CaTiGe2O7 in C2, no. 5, +1% biaxial strain in the (001) plane by DFT-LDA -> theoretical minimum vertical band gap 3.166 eV
C4H6I2N2Zn in Cmcm, at 4 GPa by DD-PBE0+SOC -> theoretical minimum vertical band gap 5.612 eV
Y2Si2O7 in C2/m, no. 12, on the lattice of La2Si2O7 by hybrid DFT (HSE06) -> theoretical minimum vertical band gap 5.936 eV
ZrTiSnS6 in P3m1 by hybrid DFT (HSE06) -> theoretical minimum vertical band gap 1.460 eV
ordered Si0.5Ge2.5N4 in Pm, no. 6, +5.4% shear strain between [001] and [010] by TASK -> theoretical minimum vertical band gap 3.930 eV
4H-GeC in P6_3mc, no. 186, -4.5% uniaxial strain along [0001], other dimensions held by evGW@r2SCAN -> theoretical minimum vertical band gap 3.995 eV
BaSc2Te4O12 in P-1, no. 2 by mBEEF -> theoretical minimum vertical band gap 4.076 eV
Y3NbO7 in Cmcm, no. 63, +0.8% biaxial strain in the (001) plane by hybrid DFT (HSE06) -> theoretical minimum vertical band gap 4.591 eV, hole effective mass (harmonic mean over directions) 1.819 m_e, E(ε) − E(0) 1.430 meV per atom, mean in-plane normal stress in the tension-positive convention 2.222 GPa
Sc4Au4Te7Se in R3m by DFT (PBEsol) (remark: doubtful: the gap is so narrow that the bands may be crossed or inverted) -> theoretical minimum vertical band gap 0.215 eV
Au5YS4 in P-1, no. 2 by DFT (PBEsol) -> theoretical minimum vertical band gap 0.699 eV
Na2AlGaS4 in C2 by DFT (PBEsol) -> theoretical minimum vertical band gap 2.714 eV
CdZn5Se4Te2 in P31m, no. 157, +1.6% biaxial strain in the (0001) plane by DFT-LDA -> theoretical minimum vertical band gap 0.806 eV
Na6Si2O7 in P2/c, +1% biaxial strain in the (001) plane by hybrid DFT (HSE06) -> theoretical minimum vertical band gap 5.127 eV
Bi4Te4SeS in P2/m, no. 10, -0.75% uniaxial strain along [010] by HSE06+D3 -> theoretical minimum vertical band gap 0.750 eV, E(ε) − E(0) 0.370 meV per atom, stress along the uniaxial loading direction (positive for tension) -0.480 GPa
SrMg2Sb2O8 in P-3, on the lattice of SrMg2P2O8 by hybrid DFT (HSE06) -> theoretical minimum vertical band gap 4.801 eV
tetragonal BiOBr in P4/nmm, -1.5% biaxial strain in the (001) plane by evGW0@r2SCAN -> theoretical minimum vertical band gap 4.391 eV, median photon energy of the optical transitions 7.543 eV; vs experimental value: unstrained BiOBr (P4/nmm): smallest direct gap 3.0 eV (293 K, optical absorption)
CdSe in I-43m, on the lattice of HgSe by evGW0@r2SCAN -> theoretical minimum vertical band gap 2.108 eV, median photon energy of the optical transitions 5.874 eV; vs experimental value: unstrained CdSe (α, P63mc): band gap 1.74 eV (298 K)
BaSrSb2O6 in Cm, no. 8 by LAK -> theoretical minimum vertical band gap 2.262 eV
Ba4AgAuO6 in Cmcm, no. 63, at 10 GPa by hybrid DFT (HSE06) -> theoretical minimum vertical band gap 2.954 eV
C4H9NO4Se in Pc, no. 7, at 4 GPa by HSE06+D3 -> theoretical minimum vertical band gap 4.992 eV
ordered GeSe0.5Te0.5, two-dimensional structure, +3% uniaxial strain along a shortest lattice vector by HSE12s -> theoretical minimum vertical band gap 1.057 eV, hole effective mass (harmonic mean over directions) 0.106 m_e
SiGe4 in R-3m, -2% biaxial strain in the (11-20) plane by hybrid DFT (HSE06) -> theoretical minimum vertical band gap 0.906 eV; vs experimental value: Si0.2Ge0.8 (hexagonal (lonsdaleite, 2H) random alloy, P63/mmc): band gap 0.57 eV (nanostructure, 4 K, photoluminescence)
Hf2Pt2S3Se5 in P3m1, no. 156 by HSE12s -> theoretical minimum vertical band gap 1.622 eV
LiMnPO5 in P-1, no. 2 by GW (G₀W₀@HSE06) -> theoretical minimum vertical band gap 3.369 eV
SrAg2SeTe in P3m1, +3% biaxial strain in the (10-10) plane, other dimensions held by hybrid DFT (HSE06) -> theoretical minimum vertical band gap 1.052 eV, E(ε) − E(0) 14.56 meV per atom, mean in-plane normal stress in the tension-positive convention 2.662 GPa
CS2 in P4_2/mnm, no. 136, at 3 GPa by HSE06+D3 -> theoretical minimum vertical band gap 3.364 eV
SiSe2 in P2_1/c, no. 14, -3% uniaxial strain along [010], other dimensions held by hybrid DFT (HSE06) -> theoretical minimum vertical band gap 3.157 eV, E(ε) − E(0) 2.687 meV per atom, stress along the uniaxial loading direction (positive for tension) -1.019 GPa
MgAl2Se2S2 in P-4, no. 81 by SCAN0 -> theoretical minimum vertical band gap 5.015 eV
CdZrF6 in R-3, no. 148 by r2SCAN0 -> theoretical minimum vertical band gap 9.933 eV
Pb3ZrTiSnO9 in Cm, no. 8 by hybrid DFT (HSE06) -> theoretical minimum vertical band gap 4.042 eV
Rb2SCl4Br2 in I4/mmm, no. 139 by hybrid DFT (HSE06) -> theoretical minimum vertical band gap 2.911 eV, hole effective mass (harmonic mean over directions) 1.460 m_e
Cd4As3P5 in P1 by hybrid DFT (HSE06) -> theoretical minimum vertical band gap 2.267 eV